Computed values

Formula; Symmetry; System; Functional; Remark; Volume [Å³ per atom]; observed
SrCaO2; R-3m; -; DFT-LDA; -; 14.6; -
In₂Ga₄PAs₅; Pmm2, orthorhombic; under uniaxial strain of -2.4% in the [001] direction; DFT (PBEsol); -; 23.7; -
CsRbLiRhBr6; P3m1; +3% biaxial strain in the (11-20) plane; AM05; -; 33.3; -
Ir6Zn3AlGa2; Immm; -; MS-B86bl; -; 13.5; -
Mg₅NbO₆; C2/m, monoclinic; -; DFT (r2SCAN); doubtful: a missing or small moment may come from starting with too little spin, or none; 9.8; -
mercury(II) molybdate; C2/c, monoclinic; under uniaxial strain of +1.6% in the [100] direction; DFT (PBEsol); -; 13.6; unstrained HgMoO4 (C2/c): volume = 13.58 Å³/atom (diffraction)
A15 Nb₃Rh; -; ε_biax = +0.75% in the (001) plane; PET-MAD-S 1.6 (machine-learned potential); -; 17.2; unstrained Nb3Rh (Pm-3n): volume = 16.73 Å³/atom (diffraction)
Hg₃Cd₃SeTe₅; P3m1, trigonal; -; PBEsol+D3; -; 31.7; -
KRbIn2As2O; Cm; -; PET-MAD-S 1.6 (machine-learned potential); -; 26.8; -
Ba2TiPtO6; Fm-3m; -; DFT (PBEsol); -; 12.7; -
Sr₂CrNbO₆; C2/m, monoclinic; under uniaxial strain of +3% in the [010] direction; DFT (PBEsol); not the ground state; 12.2; -
ordered Ga₀.₇₅Al₀.₂₅P₀.₂₅Sb₀.₇₅; Cm, monoclinic; -; r2SCAN+D4; -; 26.3; -
Rb4H2O2BrCl; Pm; -; SevenNet-0 (machine-learned potential); -; 26.8; -
RbScO2; I-42d; at 3 GPa; SevenNet-0 (machine-learned potential); -; 18.6; RbScO2 (P63/mmc) at ambient pressure: volume = 14.63 Å³/atom (diffraction)
Hf₂TiSe₆; R3̄, rhombohedral; -; rVV10; -; 24.7; -
Ge5C3; P-4m2; -; DFT (PBEsol); -; 14.8; -
LiSr2BiO; P4/mmm; -; DFT (r2SCAN); -; 24.0; -
ordered YHf₀.₅Ti₁.₅Ir₂; C222, orthorhombic; under uniaxial strain of +1.6% in the [100] direction; DFT-LDA; -; 18.9; -
Zr2SiGeO8; I-4m2; -1% biaxial strain in the (110) plane; rigid-ion Morse (force field); -; 11.3; -
La2GaAl2Ge; P-6m2; -0.5% biaxial strain in the (0001) plane; SevenNet-0 (machine-learned potential); -; 24.1; -
SrSc₂S₂Se₂; Cccm, orthorhombic; -; DFT (PBEsol); -; 26.5; -
AgCu2GaS4; I-42m; -; DFT (PBEsol); -; 18.8; -
Cs5F4I; C2/m; -; PET-MAD-S 1.6 (machine-learned potential); -; 33.7; -
ordered Mg₀.₅Zn₀.₅S₀.₇₅Se₀.₂₅; Cmm2, orthorhombic; -; DFT (r2SCAN); -; 21.9; -